Hf6PdBi2 (P-62m)
functional: r2SCAN
orbital-resolved DOS at E<sub>F</sub> for Hf 5d (eV⁻¹ per Hf atom): 0.68
orbital-resolved DOS at E<sub>F</sub> for Pd 4d (eV⁻¹ per Pd atom): 0.17
orbital-resolved DOS at E<sub>F</sub> for Bi 6s (eV⁻¹ per Bi atom): 0.006
orbital-resolved DOS at E<sub>F</sub> for Bi 6p (eV⁻¹ per Bi atom): 0.049

Sn<sub>2</sub>KCsSb<sub>2</sub> (P3m1, trigonal)
functional: r2SCAN+rVV10
V<sub>zz</sub> at the Cs nucleus: -9.05 ×10²¹ V/m²
η<sub>Q</sub>(Cs): 0.00
Cs quadrupolar coupling magnitude: 0.751 MHz
max. NQR freq. (Cs): 0.161 MHz
V<sub>zz</sub> at the K nucleus: -0.56 ×10²¹ V/m²
η<sub>Q</sub>(K): 0.00

NiAs-type RhTe
functional: r2SCAN
remark: metallic, and in good metals electrons carry most of the heat
κ<sub>e</sub> (Wiedemann–Franz, 300 K): 30 W/m-K
ratio of bulk to shear moduli (K/G): 3.54
longitudinal sound velocity: 4.40 km s⁻¹
shear sound velocity: 1.99 km s⁻¹
Debye-averaged speed of sound: 2.25 km s⁻¹
Debye temperature (Θ<sub>D</sub>): 247 K
minimum lattice thermal conductivity: 0.63 W/m-K

HgAsP (Cm)
functional: r2SCAN+rVV10
orbital-resolved DOS at E<sub>F</sub> for Hg 5d (eV⁻¹ per Hg atom): 0.006
orbital-resolved DOS at E<sub>F</sub> for As 4s (eV⁻¹ per As atom): 0.016
orbital-resolved DOS at E<sub>F</sub> for As 4p (eV⁻¹ per As atom): 0.16
orbital-resolved DOS at E<sub>F</sub> for P 3p (eV⁻¹ per P atom): 0.17

Na2AgZnF8 (P-1)
functional: r2SCAN
total magnetic moment per atom: 0.00 μB/atom

Ho<sub>2</sub>Si<sub>2</sub>O<sub>7</sub> (P-1, triclinic)
functional: r2SCAN
average Bader charge of Ho: 2.28 e
average Bader charge of Si: 3.31 e
average Bader charge of O: -1.60 e

SrV<sub>3</sub>B<sub>4</sub>O<sub>12</sub> (P1, triclinic)
functional: r2SCAN+U
computed bandgap energy: 0.11 eV

Sn<sub>3</sub>AuNi<sub>4</sub>La<sub>2</sub> (P-4m2, tetragonal)
functional: r2SCAN
reflectance at a wavelength of 450 nm: 42 %
reflectance at a wavelength of 550 nm: 47 %
reflectance at a wavelength of 633 nm: 56 %
reflectance at a wavelength of 650 nm: 57 %

W<sub>2</sub>Y<sub>2</sub>Si<sub>2</sub>C (C2/m, monoclinic)
functional: r2SCAN
enthalpy of formation: -0.61 eV per atom

InZnMg<sub>14</sub> (P4/mmm, tetragonal)
functional: r2SCAN
average Bader charge of Mg: 0.47 e
average Bader charge of Zn: -3.05 e
average Bader charge of In: -3.48 e

CaLaCu2 (P21/m)
functional: r2SCAN
absorptive part of the interband relative permittivity at 0.5 eV: 75
absorptive part of the interband relative permittivity at 0.75 eV: 47
absorptive part of the interband relative permittivity at 1 eV: 32
absorptive part of the interband relative permittivity at 1.25 eV: 29
absorptive part of the interband relative permittivity at 1.5 eV: 23
absorptive part of the interband relative permittivity at 2 eV: 12

perovskite YLaO<sub>3</sub>
functional: r2SCAN
conduction-band density-of-states effective mass: 3.8 m0
conduction-band effective DOS at 300 K: 1.9e+20 per cm³
energy separation between the two lowest conduction bands: 0.08 eV
m<sub>h</sub>: 3.1 m0
hole DOS mass m<sub>dh</sub>: 8.6 m0
effective DOS N<sub>v</sub> (T = 300 K): 6.3e+20 per cm³

C<sub>7</sub>H<sub>13</sub>N<sub>3</sub> (P-1, triclinic)
functional: r2SCAN+rVV10
cell volume per atom: 7.5 Å3/atom
lab value: volume = 8.21 Å³/atom (213 K, diffraction)

Ag<sub>2</sub>Zr<sub>2</sub>GeSiAs<sub>2</sub> (P-4m2, tetragonal)
functional: r2SCAN
absorptive part of the interband relative permittivity at 3 eV: 17
absorptive part of the interband relative permittivity at 5 eV: 12

KLiPuO3 (P21/m)
functional: r2SCAN
cell volume per atom: 15.9 Å3/atom

Zn<sub>4</sub>CdTe<sub>4</sub>Se (Imm2, orthorhombic)
functional: r2SCAN+rVV10
m<sub>e</sub>*[010]: 0.12 m0
electron effective mass m<sub>e</sub>* along the c direction: 0.12 m0
a-axis electron effective mass: 0.12 m0

Fe<sub>2</sub>MnMgC (P4/mmm, tetragonal)
functional: r2SCAN
average Bader volume per Mg atom: 5.6 Å³
average Bader volume per Mn atom: 14.7 Å³
average Bader volume per Fe atom: 15.1 Å³
average Bader volume per C atom: 10.6 Å³

NiBa (P6<sub>3</sub>/mmc, hexagonal)
functional: r2SCAN+rVV10
bare intraband plasma frequency ħω_p: 2.22 eV
unscreened plasma energy (minimum over polarisation directions): 1.76 eV
lowest plasmon frequency: 6.66 eV
total solar absorptance of an opaque surface: 52 %
VLT (10 nm film): 32 %
bandwidth of hyperbolic dispersion: 0.00 eV

Re<sub>2</sub>Ac<sub>3</sub>O<sub>10</sub> (C2/m, monoclinic)
functional: r2SCAN
nearest-neighbour bond length d(Re–O): 1.87 Å
nearest-neighbour bond length d(Ac–O): 2.48 Å

BaCaSi (Pnma)
functional: r2SCAN
compression modulus: 33 GPa

NH<sub>5</sub>FeBP<sub>2</sub>O<sub>9</sub> (P2<sub>1</sub>/c, monoclinic)
functional: HSE06
computed bandgap energy: 4.17 eV

PdLaBr (P-3m1, trigonal)
functional: r2SCAN+rVV10
enthalpy of formation: -1.44 eV per atom

Sn<sub>2</sub>MnF<sub>6</sub> (C2/c, monoclinic)
functional: r2SCAN+U
μ<sub>0M</sub>: 0.36 T

Al<sub>3</sub>PtLu<sub>3</sub>Si<sub>2</sub> (P-62m, hexagonal)
functional: r2SCAN
unscreened plasma frequency: 3.43 eV
RMS Fermi velocity: 4.84 ×10⁵ m/s
ρ<sub>0</sub> × λ: 21.8 ×10⁻¹⁶ Ω m²
minimum plasma frequency: 3.10 eV
plasma frequency along the direction where it is highest: 3.59 eV
resistivity–mean free path product along the best axis: 20.6 ×10⁻¹⁶ Ω m²